- WMo2N3 (P63/mmc), -2.4% biaxial strain in the (0001) plane: WC density of states within about 0.4 eV of the Fermi level 0.465 states/eV per atom
- Na2Mn3VO8 (R-3m): WC density of states within about 0.4 eV of the Fermi level 0.481 states/eV per atom, spin polarisation near the Fermi level 9.73 %, largest spin moment on one atom 2.803 μB
- HfTi6C7 (R-3m), -4.5% biaxial strain in the (0001) plane: PBE density of states within about 0.4 eV of the Fermi level 0.161 states/eV per atom, energy relative to the unstrained cell 77.77 meV/atom, mean in-plane stress, positive in tension -27.79 GPa
- ordered W0.5Mo0.5N (P3m1), +1.2% biaxial strain in the (0001) plane: LDA density of states within about 0.4 eV of the Fermi level 0.714 states/eV per atom
- Hf8C5 (R-3m): PBEsol density of states within about 0.4 eV of the Fermi level 0.407 states/eV per atom
- ordered Hf0.5Zr0.5C (R-3m): WC density of states within about 0.4 eV of the Fermi level 0.155 states/eV per atom
- Nb4Se3Te5 (P3m1): PBE (remark: doubtful) density of states within about 0.4 eV of the Fermi level 0.786 states/eV per atom
- NbW2Mo3C6 (P3m1), +1.5% uniaxial strain along [11-20]: revTPSS density of states within about 0.4 eV of the Fermi level 0.287 states/eV per atom
- Ru6PdNiSi4 (Pm), -0.75% biaxial strain in the (001) plane: PBE density of states within about 0.4 eV of the Fermi level 0.806 states/eV per atom, energy relative to the unstrained cell 1.385 meV/atom, mean in-plane stress, positive in tension -2.169 GPa
- InB7P8 (Pmm2): rev-vdW-DF2 density of states within about 0.4 eV of the Fermi level 0.090 states/eV per atom
- infinite-layer SrFeO2, spins alternating (001) planes: PBE density of states within about 0.4 eV of the Fermi level 0.493 states/eV per atom, largest spin moment on one atom 2.927 μB, energy relative to the ferromagnetic start 87.23 meV per Fe atom; vs expt.: SrFeO2 (P4/mmm): ordered moment 3.6 μB (for Fe, 10 K, neutron powder diffraction)
- MoReS3Se (Pm), +3% biaxial strain in the (001) plane: PBE density of states within about 0.4 eV of the Fermi level 0.457 states/eV per atom